First-principles data

DFT (r2SCAN) gives tetragonal LiCoGa5 in P4/mbm a K_0 of 85 GPa.

RPBE gives a (115) slab of tetragonal Pd15PtSn4 in P4/mmm a H adsorption energy (RPBE) of -0.47 eV, a S adsorption energy (RPBE) of -1.392 eV and a ΔE_H* − ΔE_S* (RPBE) of 0.92 eV.

DFT (r2SCAN) predicts that the (103) surface of CeRh2GeSi in I4mm has a surface energy per unit area of 1.40 J/m^2.

the study of adsorption in HSE06 (starting from r2SCAN+rVV10's structures) gives a (001) slab of tetragonal Ag3MnF7 in P4/mnc (slab: large) an energy of adsorption of CO from the Heyd–Scuseria–Ernzerhof (HSE06) functional of -0.86 eV.

DFT (r2SCAN) predicts that the (010) surface of Ba2SrO3 in Immm has a surface energy per unit area of 0.46 J/m^2.

DFT (r2SCAN) gives a (11-21) slab of hexagonal BaIr3Ga2 in P6/mmm a work function of 3.81 eV.

spin-polarised G0W0 from r2SCAN (with r2SCAN+U's spin-orbit coupling added) gives ilmenite-type NiMnO3 in R-3 (start: r²SCAN) a r2SCAN+G0W0 band gap with SOC of 2.41 eV, a CBM spin splitting (G0W0+SOC, r²SCAN starting point) of 0.12 eV and an E(lowest empty d) − E_CBM (G₀W₀/r²SCAN + SOC) of 0.00 eV.

DFT (r2SCAN) gives orthorhombic copper(II) sulfate in Pnma a maximum atomic magnetic moment μ_max of 0.71 μ_B, a magnetic polarization J of 0.00 T and an energetic preference for ferromagnetism over the lowest-lying alternative ordering of -15 meV per magnetic atom. Measurements on CuSO4 (Pnma) find an ordered moment of 1 μB (for Cu, roughly, by neutron diffraction).